DFT results

Formula & Symmetry & Case & Theory & Remark & Result & experiment \\
\hline
Cu$_{8}$O$_{2}$SeS & F$\bar{4}$3m, cubic & - & SevenNet-l3i5 (machine-learned potential) & - & volume per atom 17 Å³/atom & - \\
TiNb3C2N2 & P3m1 & Hf substituting for Nb (site 5 of 6), 5.56% Hf & r2SCAN & - & cell parameter a 3.003 Å; lattice constant c 22.60 Å; doped-site bond distance d$_{avg}$, averaged over the 6 nearest neighbours 2.285 Å; relative change in mean atomic volume 0.419 % & - \\
ordered BiOBr$_{0.5}$Cl$_{0.5}$ & Imma, orthorhombic & - & vdW-DF-cx & - & excess enthalpy over a mechanical mixture of P4/nmm BiOBr and P4/nmm BiOCl 6.409 meV/atom & - \\
ordered Hf$_{0.5}$Ti$_{0.5}$N(010) surface & Pmmn, orthorhombic & slab thickness = 8.7 Å & LDA & doubtful: it includes the strain energy of another functional's geometry & surface energy per unit area 2.0 J/m^2 & - \\
omega-Zr & P6/mmm & (0001) surface, 11.4 Å film & rVV10 & - & density of states N(E) averaged over approximately E$_{F}$ ± 0.2 eV 1.310 states/eV per atom & - \\
NiZnSn2 & P-3m1 & (10-10) surface, 7.2 Å film & PBEsol & - & density of states N(E) averaged over approximately E$_{F}$ ± 0.2 eV 0.650 states/eV per atom & - \\
Ga$_{2}$AlN$_{3}$ & P3m1, trigonal & neutral gallium vacancy (site 1 of 2), periodic cell with 24 atoms & PBE & doubtful: the moment doesn't fit the electron count, so bands are partly filled on this k-mesh & net spin magnetic moment per cell 1.912 Bohr magnetons; max. atomic spin moment m$_{s}$ 0.432 Bohr magnetons & - \\
TiAu2 & I4/mmm & (001) surface, 8.5 Å film & PBEsol & - & work function 5.3 eV & - \\
elemental gallium-I & - & - & PBE & - & cell parameter a 4.626 Å; lattice parameter b 7.759 Å; lattice constant c 4.576 Å; density ρ 5.639 g/cm³; mean NN distance 2.541 Å; shortest interatomic distance 2.541 Å & a = 4.521, b = 7.662, c = 4.527 Å (293 K, on the paper's own axes), density = 5.904 g/cm³ (orthorhombic, 302.8 K, solid) \\
Ti$_{2}$Cu$_{12}$AlNi & Fmm2, orthorhombic & - & EAM (force field) & - & polycrystalline shear wave velocity 1.821 km s⁻¹; θ$_{D}$ from the mean sound velocity 259.3 K & - \\
HfWC & - & (11$\bar{2}$0)-cut slab, thickness of about 8 Å, with substitution of the outermost Hf by Zr & rev-vdW-DF2 & - & density of states N(E) averaged over approximately E$_{F}$ ± 0.2 eV 0.711 states/eV per atom & - \\
TiMo2SiC4 & P3m1 & - & PBEsol & - & density of states N(E) averaged over approximately E$_{F}$ ± 0.4 eV 0.487 states/eV per atom & - \\